formula  symmetry  system  functional  remark  result  expt.
PdNi3Ge2Si2  Pm  at 2.5 GPa  PBEsol  -  density of states within about 0.2 eV of the Fermi level 0.277 states/eV per atom  -
ordered Ba0.5Sr0.5TiO3  P4mm  -  WC  -  electron effective mass 0.57 m_e  -
Cu2TlSe2  I4/mmm  at the lattice parameters of Cu2TlTe2  LDA  -  density of states within about 0.2 eV of the Fermi level 0.420 states/eV per atom  -
ordered Sc0.5In0.5N  Fd-3m  -  LDA  -  theoretical band gap 1.61 eV  -
ordered Ba0.5Sr0.5HfO3  P4/mmm  -  PBE  -  density 7.681 g/cm³; mean distance to the nearest neighbour 2.257 Å; lattice constant a 4.185 Å; lattice constant c 8.369 Å; mean distance from the Hf site to its 6 nearest neighbours 2.092 Å  -
1T'-TaTe2  C2/m  -  PBE+D3(BJ)  -  formation energy -0.36 eV/atom  -
zinc sulfate (ZnSO4)  F-43m  -  MACE-MPA-0+D3(BJ) (machine-learned potential)  -  shear modulus (Hill average) 9.34 GPa; Young's modulus (Hill average) 26.76 GPa; elastic constant C11 73.55 GPa; elastic constant C12 63.34 GPa; elastic constant C44 13.98 GPa  -
nickel (Ni)  Fm-3m  -  PBEsol  -  density of states within about 0.2 eV of the Fermi level 1.665 states/eV per atom; mean Fermi velocity 2.885 10⁵ m/s; spin polarisation near the Fermi level -79.33 %; largest spin moment on one atom 0.601 μB  ordered moment 0.6 μB (fcc, for Ni, 0 K, neutron diffraction)
CdSnO2  P4/nmm  -  rev-vdW-DF2  -  electron effective mass 0.55 m_e  -
Ge2Si  I-4m2  biaxially strained by +2% in the (001) plane  r2SCAN  -  volume 22.3 Å³/atom  -
indium monotelluride (InTe)  P63/mmc  -  PBE+D3(BJ)  -  lattice constant a 4.310 Å; lattice constant c 17.54 Å; density 5.706 g/cm³; mean distance to the nearest neighbour 2.823 Å; shortest distance from Te to its first shell of neighbours 2.859 Å; longest distance from Te to its first shell of neighbours 2.859 Å  InTe (I4/mcm): density 6.29 g/cm³ (298 K)
ordered Mg0.5Cd0.5In2O4  F-43m  at the lattice parameters of MgCdGa4O8  PBEsol+D3  -  electron effective mass 0.25 m_e  -
Si2C3  Imma  at 6 GPa  PBEsol  doubtful: the k-mesh, or the interpolation on it, may be too coarse  density of states within about 0.2 eV of the Fermi level 0.236 states/eV per atom  -
CuO  -  sheet, on the lattice of SnO  PBEsol  -  density of states within about 0.2 eV of the Fermi level 0.433 states/eV per atom  -
Co2NiSi6  P-3m1  -  PET-OMat-S (machine-learned potential)  -  volume 12.9 Å³/atom  -
tetragonal silver tetraiodomercurate  -  biaxially strained by +2.4% in the (001) plane  GLLB-SC  -  theoretical smallest direct gap 2.195 eV  Ag2HgI4 (I-4): band gap 2.45 eV (nanostructure, diffuse reflectance)